According to PET-OMAD-S (machine-learned potential), La3Pd2Au3 [Cmcm] has an E_form of -0.83 eV/atom. At the HSE06 level, a neutral Se vacancy (site 3 of 3) in ordered NbWS2.5Se1.5 [Cm] (cell size N_atoms = 24) shows a N(E) within ~0.4 eV of E_F of 0.329 states/eV per atom. According to PBEsol, ordered CdS0.5Se0.5 [I41/amd] has a calculated VBM–CBM gap of 0.00 eV. At the HSE06 level, the (001) surface plane of CaTiF6 [Fm-3m] (4.1 Å thick film) shows a surface energy γ of 0.36 J/m2. At the PBEsol level, a K-on-Na substitution in NaBi2 [Fd-3m] (K doping level: 12.5%) (remark: doubtful) shows a N(E) within ~0.4 eV of E_F of 0.296 states/eV per atom. At the MACE-MPA-0 (machine-learned potential) level, geikielite (MgTiO3) shows an E_form of -3.12 eV/atom. Experiment gives MgTiO3 (R-3) a formation enthalpy of -1570 kJ/mol, or -3.26 eV/atom (298 K, Kubaschewski's thermochemical tables). At the GAM level, Ir4Co6AgRh [Fmm2] (remark: doubtful: it includes the strain energy of another functional's geometry) shows an E_form of 0.20 eV/atom. According to r²SCAN+rVV10, a neutral Ti vacancy in Zr4TiNbN6 [P3m1] (48-atom cell, from the pure elements) (remark: doubtful: it includes the strain energy of another functional's geometry) has a defect formation enthalpy ΔH_f of 2.94 eV. At the vdW-DF3-opt2 level, SrRh5P2 [Immm] shows a volume of 15.8 Å^3/atom. At the DD-r²SCANH level, La2Y2Sc2O9 [Cm] shows a calculated largest energy gap near the Fermi level of 6.263 eV and a calculated highest occupied to lowest unoccupied eigenvalue gap of 6.263 eV. At the HSE06 level, NiGe [P4/nmm] shows a calculated VBM–CBM gap of 0.00 eV. At the r²SCAN level, Pu4As3P [Pm-3m] shows an E_form of -1.50 eV/atom.